Simulation summary

Calculations on Al₂NP [P3m1] (+1% biaxial strain in the (0001) plane) with LDA yield an E_strained − E_unstrained of 2.144 meV/atom and a mean in-plane normal stress in the tension-positive convention of 2.320 GPa. With PBEsol0, we obtain for ordered Cd₀.₂₅Mg₀.₇₅Te [P-4m2] a theoretical bandgap energy of 3.37 eV. Experiment gives Cd0.25Mg0.75Te (alloy, F-43m) a band gap of 2.8 eV (film). Calculations on ordered Ge₀.₅Si₀.₅O₂ [Cmmm] (-1% uniaxial strain along [100]) with GGA-PBEsol yield an E_strained − E_unstrained of 1.506 meV/atom and a uniaxial normal stress (compression negative) of -5.107 GPa. With GGA-PBE, we obtain for Fe₂SbO₅ [I4₁/amd] a theoretical bandgap energy of 0.00 eV. With GW (G0W0@PBE), we obtain for ordered Sc₀.₅Al₀.₅N [P3m1] (on the lattice of GaAlN2) a theoretical bandgap energy of 4.35 eV. With HSE, we obtain for hexagonal diamond silicon [P6₃/mmc] (+2.4% uniaxial strain along [0001], other dimensions held) a theoretical bandgap energy of 1.12 eV. When unstrained Si (4-layer polytype, P63/mmc) is measured, the band gap is 1.2 eV (optical transmission). With rev-vdW-DF2, we obtain for RuAsI [P-6m2] a mean atomic volume of 22.5 Å³/atom. With PBE+U, we obtain for SrGd₂ZnSe₅ [I4/mcm] a maximum local spin moment of 6.880 μB. Calculations on VHf₃N₄ [R-3m] (at 1.5 GPa) with CHGNet 0.3.0 (machine-learned potential) yield a mean atomic volume of 10.9 Å³/atom. Calculations on magnesium telluride [F-43m] with r²SCAN yield a Tm of 1486 K. When MgTe (β, wurtzite, P63mc) is measured, the melting point is 1360 K. Calculations on Zr₂NbO₆ [P-3m1] (+3% biaxial strain in the (0001) plane) with GGA-PBE yield a mean atomic volume of 11.1 Å³/atom. Calculations on SnSi₂ [I-4m2] with GGA-PBEsol yield a mean atomic volume of 24.4 Å³/atom. With LDA, we obtain for Hf₂ZrSSe₅ [P3m1] (-1.6% biaxial strain in the (0001) plane) a mean atomic volume of 22.4 Å³/atom. With GGA-PBEsol, we obtain for Ge₄S₂SeTe [Pmmm] a theoretical density of 5.446 g cm⁻³, a mean nearest-neighbour (NN) spacing of 2.747 Å, a cell parameter a of 3.925 Å, a lattice constant b of 5.564 Å, a cell length c of 7.836 Å and an average Ge-site bond length (6 nearest neighbors) of 2.776 Å. Calculations on PtPd [Fd-3m] with GGA-PBEsol (remark: doubtful) yield a density of electronic states g(E) within roughly 0.4 eV on either side of the Fermi level of 1.598 states/eV per atom. Calculations on a two-dimensional (2D) nanosheet of molybdenum ditelluride with LDA yield an ionization potential (IP) of 5.09 eV.